{"compound": "In6PtGe2O9", "space_group": "Fm-3m, no. 225", "system": "+1.5% biaxial strain in the (001) plane", "method": "GGA-PBE", "crystallographic density D_x [g/cc]": 7.196, "⟨d_NN⟩ [Å]": 2.056, "shortest O–neighbor distance in the first coordination shell [Å]": 1.785, "distance from oxygen to the furthest atom in its first coordination sphere [Å]": 2.663, "(001) out-of-plane strain [%]": -1.664}
{"compound": "DyCeFe2Si2", "space_group": "P4mm, no. 99", "system": "-0.5% biaxial strain in the (001) plane", "method": "GGA-PBEsol", "cell volume per atom [Å^3/atom]": 17.0}
{"compound": "Ca2AuInO4", "space_group": "P4/mmm, no. 123", "method": "MACE-MPA-0 (machine-learned potential)", "min. optical phonon freq. at Γ (imag. as negative) [1/cm]": -132.2}
{"compound": "CoNiSi4", "space_group": "R-3m, no. 166", "system": "+3% uniaxial strain along [0001], other dimensions held", "method": "GFN1-xTB (tight binding)", "energy difference ΔE with respect to the unstrained lattice [meV atom⁻¹]": 6.888, "uniaxial stress (tension positive) [GPa]": 4.601}
{"compound": "glaserite-type K3NaSe2O8", "method": "r²SCAN", "crystallographic density D_x [g/cc]": 3.204, "⟨d_NN⟩ [Å]": 1.914, "unit cell dimension a [Å]": 5.840, "c [Å]": 7.479, "⟨d⟩ from the Se site to its 4 NNs [Å]": 1.647, "experimental value": "a = 5.906, c = 7.552 Å (diffraction)"}
{"compound": "ZnTe", "method": "DFT-LDA", "cell volume per atom [Å^3/atom]": 26.6, "experimental value": "volume = 28.22 Å³/atom (diffraction)"}
{"compound": "ordered Si0.5Ge0.5", "space_group": "R-3m, no. 166", "system": "+2% uniaxial strain along [11-20]", "method": "GGA-PBEsol", "remark": "without LO-TO splitting", "highest phonon wavenumber at q = 0 (without LO–TO splitting) [1/cm]": 476, "experimental value": "Si0.5Ge0.5 (diamond-type random alloy, Fd-3m): highest zone-centre phonon = 490 cm⁻¹ (film, 300 K, Raman scattering)"}
{"compound": "MoVSn2Se8", "space_group": "P2/m, no. 10", "method": "rev-vdW-DF2", "unit cell dimension a [Å]": 6.838, "cell length b [Å]": 3.559, "c [Å]": 11.48, "crystallographic density D_x [g/cc]": 6.048, "⟨d_NN⟩ [Å]": 2.560, "angle β between the conventional lattice vectors a and c [deg]": 92.76}